DFT results

plumbous oxide (PbO) (Pmn2_1, No. 31) / HSE06 / computed smallest direct gap: 2.65 eV; vs measured: PbO (P4/nmm): smallest direct gap = 2.84 eV (300 K, optical absorption)
CoN2H5Cl (P1, No. 1) / r²SCAN+rVV10 / enthalpy of formation: -0.5 eV/atom
Zn4NaSb3 (P6_3/mmc, No. 194) / r²SCAN+rVV10 / magnetic moment per atom: 0.0 μB per atom
Cr5MgSeS7 (R3m, No. 160) / r²SCAN / magnetic moment per atom: 1.1 μB per atom
chromium orthoniobate (CrNbO4) (I4_1md, No. 109) / r²SCAN+rVV10 / largest atom-resolved magnetic moment: 2.36 μ_B / saturation magnetization: 0.00 T / E(lowest non-FM order) − E(FM): -3 meV per magnetic atom
PtCoRb2F6 (P4/mmm, No. 123) / r²SCAN linear response / width of the magnon spectrum calculated by linear response: 253 meV / linear-response Curie–Weiss temperature ΘCW: -471 K / spin-wave velocity vsw from linear-response theory: 42.2 km/s
ZrLiRbF6 (P4/nmm, No. 129) / r²SCAN / magnetic moment per atom: 0.0 μB per atom
chromium thiochloride (CrSCl) (P3m1, No. 156) / r²SCAN+rVV10 (remark: the magnetic order is undecided) / magnetic moment per atom: 1.0 μB per atom
HfTl2TeO6 (Fm-3m, No. 225) / r²SCANh / computed smallest direct gap: 2.02 eV / density: 10.10 g/cm^3 / formation energy ΔEcp relative to the most competing phases: 101 meV atom⁻¹
CeB4C2 (I4/mmm, No. 139) / PBE / magnetic moment per atom: 0.0 μB per atom
GaV2C (P6_3/mmc, No. 194) / PBEsol, at 300 K with vibrations / atomic volume at 300 K with phonon contributions (PBEsol): 11.70 A^3/atom
Ca3SiH2 (Cmcm) / r²SCAN / high-frequency dielectric constant ε∞ (r2SCAN): 10.45
AlICl2 (C2/m, No. 12) / r²SCAN+D4 / enthalpy of formation: -1.4 eV/atom
AlInS3 (R-3, No. 148) / r²SCANh / volume per atom: 20 A^3/atom
IrK4O5 (I4, No. 79) / r²SCAN / density: 4.09 g/cm^3 / cohesion energy: 3.82 eV/atom
monoclinic erbium nickelate / HSE06 (remark: 4f levels left out) / electronic band gap at the HSE06 level: 1.16 eV
ZnRh2Ti (Fm-3m, No. 225) / r²SCAN / volume per atom: 14 A^3/atom
orthorhombic dibarium silicate / DD-r²SCANH with spin-orbit coupling / Eg^dir − Eg (DD-r2SCANH): 0.00 eV
TiCeB4 (P6/mmm, No. 191) / r²SCAN / magnetic moment per atom: 0.0 μB per atom
WScGdO6 (P321, No. 150) / r²SCAN+U / enthalpy of formation: -3.2 eV/atom
AlInCl4 (Pnna, No. 52) / r²SCAN+rVV10 / enthalpy of formation: -1.6 eV/atom
Ba2Ge5S12 (P1, No. 1) / HSE06 / computed smallest direct gap: 2.69 eV
AgSbP2Se6 (P-31c, No. 163), start: r²SCAN / GW (G0W0 from r²SCAN) / computed VBM–CBM gap: 1.8 eV
orthorhombic barium silicide / HSE06 / computed VBM–CBM gap: 1.3 eV; vs measured: band gap = 1.3 eV
lead difluoride (PbF2) (P4_12_12, No. 92) / PBE / density: 6.69 g/cm^3 / formation energy ΔEcp relative to the most competing phases: 43 meV atom⁻¹ / cohesion energy: 4.08 eV/atom; vs measured: PbF2 (phase not stated): density = 8.24 g/cm³ (298 K), cohesive energy = 3.51 eV per atom (heats of formation)
CuKBrCl2 (I4/mcm, No. 140) / r²SCAN+rVV10 / density: 3.51 g/cm^3 / cohesion energy: 3.11 eV/atom / DOS(EF): 0.186 per eV per atom
MnCaNaO4 (Fdd2, No. 43) / r²SCAN (remark: the magnetic order is undecided) / largest atom-resolved magnetic moment: 1.47 μ_B / saturation magnetization: 0.24 T / E(lowest non-FM order) − E(FM): 0.0 meV per magnetic atom
CoKF5 (P4/m, No. 83) / r²SCAN+U / volume per atom: 15 A^3/atom
LiLu5Se8 (Cm) / r²SCAN+rVV10 / computed VBM–CBM gap: 1.6 eV
MnV3O(OH)10·H2O (Pc, No. 7) / r²SCAN+U+rVV10 / density: 3.11 g/cm^3 / formation energy ΔEcp relative to the most competing phases: 5 meV atom⁻¹
FeNiK2O4 (I-4, No. 82) / r²SCAN+rVV10 / volume per atom: 15 A^3/atom
MgCuLaS3 (Cmcm, No. 63) / HSEsol / computed smallest direct gap: 2.26 eV / density: 4.78 g/cm^3 / formation energy ΔEcp relative to the most competing phases: 16 meV atom⁻¹